Simulation summary

When the NbPtGe (001) surface [#62] (11.2 Å thin film) is calculated with PET-OMat-S (machine-learned potential), the surface energy is 1.74 J/m2.

When VCrGe2O8 [Imm2] is calculated with DFT-LDA, the theoretical band gap is 0.00 eV.

We ran rev-vdW-DF2 on the VMoRu (101) surface [#129] (11.5 Å thin film) (remark: doubtful: it includes the strain energy of another functional's geometry) and found that its surface energy is 3.25 J/m2.

As measured, GaN (P63mc) has a volume of 11.52 Å³/atom (diffraction). When zinc-blende GaN is calculated with r²SCAN, the volume is 11.4 Å³/atom.

We ran HSE on bismuth-site tin (Sn_Bi) (site 2 of 2) in GeBi₄Se₇ [#164] (sublattice concentration 1/12) and found that its theoretical gap between filled and empty levels is 0.321 eV, its net spin moment of the cell is 1 μB and its largest spin moment on one atom is 0.213 μB.

When the Nb₂WMo₄ (100) surface [#42] (6.3 Å thin film) is calculated with r²SCAN, the surface energy is 3.44 J/m2.

When the ScIn₄N₅ (100) surface [#87] (7.3 Å thin film) is calculated with MACE-MPA-0 (machine-learned potential) (remark: doubtful: the cells may differ in a second way, such as a distortion that only some of them made, so their differences needn't come from the stated change), the surface energy is 0.72 J/m2.

We ran r²SCAN on a neutral thallium monovacancy (V_Tl) in Li₂ThTl₂S₄ [#12] (36-atom host supercell) and found that its mean outward shift of the defect site's first shell of neighbours is 0.009 Å and its largest shift of a host atom is 0.212 Å.